| formula | symmetry | system | method | remark | result | measured |
|---|---|---|---|---|---|---|
| LaO4Sr | Cm | - | hybrid DFT (HSE06) | - | computed E_gap 0.0 eV | - |
| sellaite (F2Mg) | - | (110) surface plane, 13.1 Å thick | HSE12 | - | computed E_gap 8.8 eV | bulk F2Mg (P42/mnm): band gap 12.4 eV (reflectance) |
| Al5Cu4Fe2In3 | C2 | - | DFT (r2SCAN) | - | computed E_gap 0.0 eV | - |
| SeSiY2 | I41/amd | (101) surface plane, 10.3 Å thick | HISS | doubtful: it includes the strain energy of another functional's geometry | surface formation energy 0.9 J m-2 | - |
| CoPtSi | F-43m | - | DFT (r2SCAN) | - | electronic density of states near the Fermi level (within about 0.2 eV) 0.434 states/eV per atom; Fermi velocity averaged over the Fermi surface 6.681 10⁵ m/s | - |
| BiIn3Se6 | P21/m | - | DFT (r2SCAN) | - | a 11.28 Å; b-axis lattice constant 4.059 Å; lattice parameter c 13.35 Å | - |
| Sc6Rh5Ge | Immm | (001) surface, 13.7 Å film | DFT (PBEsol) | - | surface formation energy 1.7 J m-2 | - |
| AgCoCu4 | P4mm | (110) surface plane, 5.5 Å thick | DFT (r2SCAN) | - | electron work function 4.5 eV | - |
| Ga4MoVZr | I-4m2 | - | hybrid DFT (HSE06) | - | volume per atom 16 Å³ per atom | - |
| PtS2Se2V | C2/m | - | rVV10 | - | electronic density of states near the Fermi level (within about 0.4 eV) 0.474 states/eV per atom; spin polarization near EF 33.06 %; Hill shear modulus 26.21 GPa; Hill-averaged Young's modulus 66.87 GPa; maximum local spin moment 1.097 Bohr magnetons; Poisson's ratio (Voigt–Reuss–Hill average) 0.276 | - |
| NbSi4Ti | C2/m | neutral niobium vacancy, relative to the pure elements, supercell of 36 atoms | BEEF-vdW | doubtful: it includes the strain energy of another functional's geometry | formation energy 1.7 eV | - |
| CoSi4Ti | R-3m | (11-20) surface plane, 7.2 Å thick | hybrid DFT (HSE06) | - | electronic density of states near the Fermi level (within about 0.2 eV) 0.390 states/eV per atom | - |
| MoPtNi4 | F-43m | Zn substituting for Ni, 1 in 16 | DFT (r2SCAN) | - | ΔE_sub -0.1 eV | - |
| BeHgTe3Zn | Imm2 | (010) surface plane, 6.4 Å thick | hybrid DFT (HSE06) | - | avg. NN distance rNN 2.560 Å; vertical distance between the film's topmost and bottommost nuclei 4.801 Å; shortest interatomic distance 2.388 Å | - |
| Ba5Bi2P | P-1 | carbon incorporated on the phosphorus sublattice, 1 out of 4 | BEEF-vdW | - | electronic density of states near the Fermi level (within about 0.4 eV) 0.582 states/eV per atom | - |
| Co4Ni3 | Immm | (100) surface plane, 3.6 Å thick | r2SCAN+rVV10 | doubtful: it includes the strain energy of another functional's geometry | surface formation energy 2.9 J m-2 | - |